InZnGeAs₃ (Cm, #8), biaxially strained by -3% in the (001) plane by r2SCAN meta-GGA => lattice constant a 13.18 Å, lattice constant b 3.978 Å, lattice constant c 5.948 Å, density 5.606 g/cm³, mean distance to the nearest neighbour 2.435 Å, shortest distance from In to its first shell of neighbours 2.589 Å
Te (Pm-3m, #221), P = 1.5 GPa by PET-OMat-S (machine-learned potential) => shear modulus (Hill average) 13.37 GPa, Young's modulus (Hill average) 37.25 GPa, elastic constant C11 77.44 GPa, elastic constant C12 48.06 GPa, elastic constant C44 12.56 GPa, Poisson's ratio (Hill average) 0.393; vs measured: Te (P3121) at ambient pressure: shear modulus 16.7 GPa (polycrystal, 298 K); Te (hexagonal, P3121) at ambient pressure: Young's modulus 42 GPa, Poisson's ratio 0.33
rock-salt InAs (Fm-3m), at 2 GPa by MS1 => volume 22.3 Å³/atom; vs measured: InAs (F-43m) at ambient pressure: volume 27.79 Å³/atom (diffraction)
MoRu₄Nb (C2/m, #12) by DFT (PBEsol) => lowest optical phonon at the zone centre (negative if imaginary) -103.5 cm⁻¹
ZnO (P3m1, #156), uniaxial [11-20] strain of +1.2% by r2SCAN meta-GGA => hole mass (harmonic mean over directions) 0.584 m_e, median energy of the optical transitions 7.938 eV, energy relative to the unstrained cell 0.550 meV/atom, uniaxial stress, positive in tension 1.315 GPa; vs measured: unstrained ZnO (wurtzite, P63mc): hole mass 0.59 m_e
L21 Au₂MnIn, using the MgMnAu₂ cell parameters by DFT (PBEsol) => mean distance to the nearest neighbour 2.767 Å, mean distance from the In site to its 8 nearest neighbours 2.767 Å
V₄NO (I4₁md, #109) by DFT (PBEsol) => density of states within about 0.4 eV of the Fermi level 0.803 states/eV per atom
GaAl₆ScN₈ (P3m1, #156), uniaxial [0001] strain of +2.4% by MACE-MPA-0+D3(BJ) (machine-learned potential) => energy relative to the unstrained cell 5.093 meV/atom, uniaxial stress, positive in tension 6.399 GPa
CdSr₂AsSb (Cmc2₁, #36) by HSE06 hybrid DFT => theoretical smallest direct gap 1.045 eV
Ir₆Ru₂Cr (C2/m, #12), biaxially strained by +0.8% in the (001) plane by r2SCAN-L => theoretical band gap 0.00 eV
Ba2SO (Cc) by SevenNet-l3i5 (machine-learned potential) => energy of formation -2.18 eV/atom
ZnAu₃Y₄ (P4/mmm, #123) by HSE06 hybrid DFT => theoretical band gap 0.00 eV
MgSc2Fe (P4/mmm) by MACE-MPA-0 (machine-learned potential) => elastic constant C44 44.83 GPa, Poisson's ratio (Hill average) 0.264, longitudinal speed of sound in a polycrystal 5.525 km/s, transverse speed of sound in a polycrystal 3.131 km/s, elastic Debye temperature 385.5 K
CdGa2AsPO7 (R3) by DFT (PBEsol) => energy of formation -1.59 eV/atom
AuBa₂O₂I (R-3m, #166) by DFT (PBEsol) (remark: without LO-TO splitting) => top optical phonon 585 cm-1
KCu4S3 (P4/mmm), +2% biaxial strain in the (001) plane by r2SCAN meta-GGA => volume 17.6 Å³/atom
Ta3B2 (P4/mbm), +1% uniaxial strain along [100] by MACE-MPA-0 (machine-learned potential) => energy relative to the unstrained cell 1.761 meV/atom, uniaxial stress, positive in tension 4.420 GPa
BaSiSb₂O₈ (C2/m, #12) by HSE06 hybrid DFT => theoretical band gap 3.82 eV
Mn₂CaP₂ (I4/mmm, #139), ferromagnetically ordered by DFT (PBEsol) => net moment 0.41 μB/atom
Fe₄TiMg (F-43m, #216), uniaxial [111] strain of +0.5% by DFT (PBEsol) (remark: doubtful) => energy relative to the unstrained cell 0.227 meV/atom, uniaxial stress, positive in tension 1.282 GPa
AlZnCo₂Rh₂Ti₂ (P-4m2, #115) by SevenNet-0 (machine-learned potential) => elastic constant C44 60.14 GPa, Poisson's ratio (Hill average) 0.421, longitudinal speed of sound in a polycrystal 5.295 km/s, transverse speed of sound in a polycrystal 1.955 km/s, elastic Debye temperature 277.4 K
CaGe₄O₄ (I4₁/amd, #141) by MACE-MPA-0 (machine-learned potential) => volume 23.4 Å³/atom
AlLa₂O₂ (I4/mmm, #139), using the La₂InO₂ cell parameters by DFT-LDA (remark: doubtful: it relaxed to a cell whose proportions differ from the given one's by over 8%) => density of states within about 0.2 eV of the Fermi level 0.999 states/eV per atom
In4Sb3Se (Cmmm) by MACE-MPA-0 (machine-learned potential) (remark: without LO-TO splitting) => top optical phonon 113 cm-1
C₅FeSe₅ (C2/c, #15), biaxially strained by +2% in the (100) plane by r2SCAN+rVV10 => lattice constant a 13.43 Å, lattice constant b 7.836 Å, lattice constant c 11.58 Å, density 3.086 g/cm³, mean distance to the nearest neighbour 1.692 Å, shortest distance from C to its first shell of neighbours 1.681 Å
PdAg₂Ba (Cmcm, #63), biaxially strained by +0.8% in the (100) plane by r2SCAN meta-GGA => density of states within about 0.2 eV of the Fermi level 0.351 states/eV per atom, energy relative to the unstrained cell 0.383 meV/atom, mean in-plane stress, positive in tension 0.449 GPa
Sr3Au2Sn3Pb (P1), Cm order with 33% unlike pairs by r2SCAN meta-GGA (remark: doubtful: this method may have relaxed the cell to another structure than the given one) => volume 29.7 Å³/atom
Zn₄MgS₄Se (Imm2, #44) by DFT (PBEsol) => lattice constant a 3.866 Å, lattice constant b 3.867 Å, lattice constant c 27.40 Å, density 3.997 g/cm³, mean distance to the nearest neighbour 2.352 Å
Ag5Al4 (Immm), -1.2% biaxial strain in the (010) plane by LAK => density of states within about 0.2 eV of the Fermi level 0.315 states/eV per atom
Al₅InP₂As₄ (P3m1, #156), biaxially strained by -0.5% in the (0001) plane by r2SCAN+D3(BJ) => onset of strong absorption (10 per μm) 3.024 eV, reflectance at 589 nm 28.23 %, refractive index at 589 nm 3.266, extinction coefficient at 589 nm 0.070, refractive index at 193 nm 1.525, extinction coefficient at 193 nm 2.826
BiNa₂Cs (Fm-3m, #225) by HSEsol => mean electron mass 0.05 m_e
C₂H₁₀BN (P2₁/c, #14), P = 1.5 GPa by AK13 (remark: doubtful) => hole mass (harmonic mean over directions) 4.037 m_e